{"compound": "chalcopyrite CuGaTe2", "space_group": "I-42d", "measured": "band gap 1.18 eV (chalcopyrite), band gap 1.2 eV (chalcopyrite, 300 K)", "method": "HSE06 hybrid DFT", "computed minimum direct band gap [eV]": 1.39, "computed E_gap with SO coupling [eV]": 1.14}
{"compound": "Ruddlesden-Popper SrLa2Al2O7", "method": "r2SCAN meta-GGA", "mean atomic volume [Å³/atom]": 12}
{"compound": "monoclinic Cu2SnSe2S", "space_group": "Cc", "method": "HSE06 hybrid DFT", "computed minimum direct band gap [eV]": 0.31, "computed E_gap with SO coupling [eV]": 0.27}
{"compound": "monoclinic Ba3Zn2P4", "space_group": "C2/m", "system": "start: HSE06", "method": "GW (G0W0@HSE06)", "computed band-gap energy [eV]": 0.5}
{"compound": "Li5Cu4P6", "space_group": "Immm", "method": "r2SCAN meta-GGA", "degree of elongation of the equilibrium particle shape": 1.15, "equilibrium crystal shape (ECS) flatness": 1.14, "Wulff area ratio A_{hkl}/A_total for the dominant form [%]": 34, "⟨γ⟩_Wulff [J m⁻²]": 0.76, "formation energy at a particle size of 5 nm [eV atom⁻¹]": -0.432, "equilibrium crystal shape (ECS) sphericity Ψ": 0.92}
{"compound": "monoclinic Li3AgZn(10-1) surface", "space_group": "P21/m", "method": "r2SCAN meta-GGA", "adsorption energy of intact NH3 (r²SCAN) [eV]": -0.67}
{"compound": "NiFeSiO4", "space_group": "Pnma", "method": "r²SCAN+U", "bulk modulus [GPa]": 150}
{"compound": "cubic perovskite BaSnO3", "measured": "volume 13.87 Å³/atom (diffraction)", "method": "r2SCAN meta-GGA", "mean atomic volume [Å³/atom]": 14}
{"compound": "cubic Y3InN", "space_group": "Pm-3m", "method": "r²SCAN+rVV10", "formation energy from the elements [eV atom⁻¹]": -1.2}
{"compound": "triclinic HfZrO4", "space_group": "P-1", "method": "evGW0", "computed band-gap energy [eV]": 6.0}
{"compound": "omega-phase Zr(30-31) surface", "measured": "Zr (α (hcp), P63/mmc): mean surface energy 1.9 J/m²", "method": "r2SCAN meta-GGA", "surface energy γ [J m⁻²]": 1.9}
{"compound": "Ca2MnAlO5", "space_group": "Ima2", "system": "(010) surface", "method": "r2SCAN meta-GGA", "adsorption energy of intact H2 (r²SCAN) [eV]": -0.16}
{"compound": "orthorhombic Ba3Ag4Cd4", "space_group": "Immm", "method": "r2SCAN meta-GGA", "bulk modulus [GPa]": 38}
{"compound": "tetragonal Ti5In2Al(114) surface", "space_group": "I4/mmm", "method": "RPBE", "ΔE_H (RPBE) [eV]": -1.13, "ΔE_OH* (RPBE) [eV]": -2.295, "ΔE_H* − ΔE_OH* from RPBE [eV]": 1.17}
{"compound": "hexagonal ScCuGe", "space_group": "P-62m", "method": "r2SCAN meta-GGA", "mean atomic volume [Å³/atom]": 16}
{"compound": "orthorhombic Mg3V2O8", "space_group": "Cmce", "system": "substitutional Li on the Mg site (Li(Mg))", "method": "the study of a defect (r²SCAN, against HSE06's band edges, with one trapped carrier's self-interaction removed)", "formation energy of the defect with the Fermi level at mid-gap, under growth conditions that favour it [eV]": 0.63}